Simulation summary

Formula  Space group  System  measured  Functional  Remark  Highest phonon wavenumber at q = 0 (without LO–TO splitting) [cm⁻¹]
zinc blende Si0.5Ge0.5  -  -  Si0.5Ge0.5 (diamond-type random alloy, Fd-3m): highest zone-centre phonon 490 cm⁻¹ (film, 300 K, Raman scattering)  PET-MAD-S 1.6 (machine-learned potential)  without LO-TO splitting  411
CuLiS  F-43m, No. 216  under 12 GPa  -  PBEsol+U  without LO-TO splitting  456
CdI2-type magnesium chloride  -  -  -  PBE+D3(BJ)  without LO-TO splitting  349
KBr (potassium bromide)  Fm-3m, No. 225  in the unit cell of KCl  KBr (Fm-3m): highest zone-centre phonon 115 cm⁻¹ (film, far-infrared transmission)  PBEsol  without LO-TO splitting  154
CaHfTa2O8  P2  -  -  MACE-MPA-0 (machine-learned potential)  without LO-TO splitting  813
VGaC2  Cm, No. 8  -  -  PET-OMAD-S (machine-learned potential)  without LO-TO splitting  844
ordered In1.5Al0.5O3  R3, No. 146  under biaxial strain of -3.6% in the (0001) plane  -  PBE+D3(BJ)  without LO-TO splitting  671
Ge  P43212  +1.2% uniaxial strain along [110]  unstrained Ge (diamond, Fd-3m): highest zone-centre phonon 300.7 cm⁻¹ (single crystal, 298 K, Raman scattering)  GFN1-xTB (tight binding)  without LO-TO splitting  212
tetragonal AuCsCl3 perovskite  I4/mmm, No. 139  uniaxially strained by +1.6% along [001]  -  PBEsol  without LO-TO splitting  329
W6C5  C2/m  -  -  PET-OMat-S (machine-learned potential)  without LO-TO splitting  710
Al4AsPSb2  Pm, No. 6  under 3 GPa  -  PBE  without LO-TO splitting  417
beta-Si3N4  P63/m  +2.4% biaxial strain in the (0001) plane, other dimensions held  unstrained Si3N4 (beta, P63/m): highest zone-centre phonon 1045 cm⁻¹ (ceramic, 300 K, micro-Raman)  PBEsol  without LO-TO splitting  985
AlInN2  R-3m  -  -  MACE-MPA-0 (machine-learned potential)  without LO-TO splitting  614
AlAuCu2  Fm-3m, No. 225  under 5 GPa  -  EAM (force field)  without LO-TO splitting  269
Al4Ni2CoTi  Pm, No. 6  -  -  PET-OMat-S (machine-learned potential)  without LO-TO splitting  386
LaCuOSe (lanthanum copper oxyselenide)  P4/nmm, No. 129  in the unit cell of LaCuOTe  -  PBEsol  without LO-TO splitting  403
ordered Ge0.25Si0.75  Imm2, No. 44  under biaxial strain of +1.5% in the (010) plane  Ge0.25Si0.75 (diamond-type random alloy, Fd-3m): highest zone-centre phonon 502 cm⁻¹ (film, 300 K, Raman scattering)  PBEsol  without LO-TO splitting  482
zinc blende boron nitride  -  uniaxially strained by +1.5% along [111]  unstrained BN (zinc blende (cubic), F-43m): highest zone-centre phonon 1056 cm⁻¹ (Raman scattering)  PBE+D4  without LO-TO splitting  1045
ordered Sc0.5In0.5N  P4/mmm, No. 123  uniaxially strained by +1% along [110]  -  PBEsol  without LO-TO splitting  512
Ta2Ba4O9  P6_3/m, No. 176  under biaxial strain of +2.4% in the (0001) plane  -  PBEsol  without LO-TO splitting  771
Al2YLaO6  P4/mmm, No. 123  uniaxially strained by -1.6% along [001]  -  PBEsol  without LO-TO splitting  804
AlIr2Mg  Fm-3m, No. 225  in the unit cell of MgIr2Si  -  r2SCAN  without LO-TO splitting  392
Bi2InN3  Immm  -  -  PET-OMAD-S (machine-learned potential)  without LO-TO splitting  382
In3Sn  C2/m  -  -  PET-OMAD-S (machine-learned potential)  doubtful; without LO-TO splitting  114
Cd2PI  P3m1  +3% uniaxial strain along [11-20], other dimensions held  -  MACE-MPA-0 (machine-learned potential)  without LO-TO splitting  292
1T-TiTe2  P-3m1  -2.4% biaxial strain in the (0001) plane, other dimensions held  -  r2SCAN+D3(BJ)  without LO-TO splitting  291
AlBP2  P3m1, No. 156  -  -  PBEsol  without LO-TO splitting  728
CsBr (cesium bromide)  Pm-3m, No. 221  in the unit cell of CsCl  unstrained CsBr (Pm-3m): highest zone-centre phonon 76.39 cm⁻¹ (measured phonon dispersion)  PBEsol  without LO-TO splitting  97
Al2GaP3  P3m1, No. 156  -  -  SevenNet-0+D3(BJ) (machine-learned potential)  without LO-TO splitting  414
Hg3STe2  P3m1  +0.75% uniaxial strain along [0001]  -  Stillinger-Weber (force field)  without LO-TO splitting  320
wurtzite CuCl  P63mc  -2% uniaxial strain along [1-100]  unstrained CuCl (F-43m): highest zone-centre phonon 173 cm⁻¹ (single crystal, 80 K, Raman)  PBE  without LO-TO splitting  250
ordered Sn0.5Si0.5O2  C222_1, No. 20  -  -  PBE  without LO-TO splitting  1023